| Compound | Symmetry | System | Functional | Remark | Result | observed |
|---|---|---|---|---|---|---|
| TiCrSi4C6 | Pmm2 | - | HSE06 | - | ΔEf -0.06 eV atom⁻¹ | - |
| Ba-Sr-Zn-In compound BaSr3Zn4In4 | Pm | - | PBEsol | without LO-TO splitting | highest optical phonon frequency at Γ 156 1/cm | - |
| Ag-Cu-In compound Ag2CuIn | I4/mmm | - | LDA | doubtful: it includes the strain energy of another functional's geometry | ΔEf 0.02 eV atom⁻¹ | - |
| IrAg2CuAl4 | P3m1 | -1.6% uniaxial strain along [11-20] | PBEsol | - | cell volume per atom 15.5 A^3/atom | - |
| CrB-type tantalum monoboride | - | +1.5% uniaxial deformation along [001], cell otherwise fixed | optB88-vdW | - | density of states N(E) averaged over approximately EF ± 0.2 eV 0.215 states/eV per atom; avg. Fermi velocity vF 6.244 10⁵ m/s; elastic strain energy 4.053 meV atom⁻¹; uniaxial stress (tension positive) 7.651 GPa | - |
| SrAl2B2O7 | R32 | - | N12 | - | ΔEf -2.90 eV atom⁻¹ | - |
| Mg2CdHgZn2Te6 | P2 | -1.2% biaxial strain parallel to (001) | PET-OMat-S (machine-learned potential) | without LO-TO splitting | highest optical phonon frequency at Γ 265 1/cm | - |
| CaMoO4 (calcium molybdate) | P2/c | - | LDA | - | cell volume per atom 12.0 A^3/atom | CaMoO4 (I41/a): volume = 12.98 Å³/atom (diffraction) |
| Nb3C | Cmcm | - | PBEsol | - | frequency of the lowest Γ-point optical mode (negative values denote imaginary frequencies) 132.1 1/cm; electron-phonon coupling constant λ 0.484; electron mean free path (EMFP) at 300 K 5.433 nm | - |
| Sr-Rh-Al compound Sr2Rh3Al | R-3m | - | LAK | doubtful: it includes the strain energy of another functional's geometry | ΔEf -0.49 eV atom⁻¹ | - |
| MgK2ZnH6 (magnesium potassium zinc hydride) | Fm-3m | - | PBEsol | - | νH 0.184; longitudinal sound speed in the polycrystalline material 5.965 km s⁻¹; polycrystalline transverse sound velocity 3.710 km s⁻¹; θD from the mean sound velocity 536.2 K | - |
| BaAl2O4 (barium monoaluminate) | P6_322 | uniaxial strain ε = +0.75% along [1-100] | r2SCAN+rVV10 | - | cell volume per atom 14.8 A^3/atom | unstrained BaAl2O4 (P6322): volume = 14.82 Å³/atom (diffraction) |
| Ga4In2PSb5 | P3m1 | -1.2% biaxial strain parallel to (11-20) | MACE-MPA-0 (machine-learned potential) | - | cell volume per atom 29.8 A^3/atom | - |
| Ba4NiZn | P4/mmm | - | PBEsol | - | density of states N(E) averaged over approximately EF ± 0.2 eV 0.983 states/eV per atom; Hill shear modulus 9.57 GPa; Hill-averaged Young's modulus 24.25 GPa; stiffness matrix element C11 41.77 GPa; stiffness matrix element C12 9.13 GPa; stiffness matrix element C13 8.11 GPa | - |
| Ba2LaRuO6 (barium lanthanum ruthenium oxide) | P-1 | under 4 GPa pressure | HSE06 | not the ground state | maximum distance from O to its first-shell neighbors 1.936 Å; dilatation ΔV/V -2.769 % | - |
| Zr-Ir-Zn-In compound ZrIrZnIn | F-43m | uniaxial strain ε = +2% along [110] | HSE06 | without LO-TO splitting | highest optical phonon frequency at Γ 207 1/cm | - |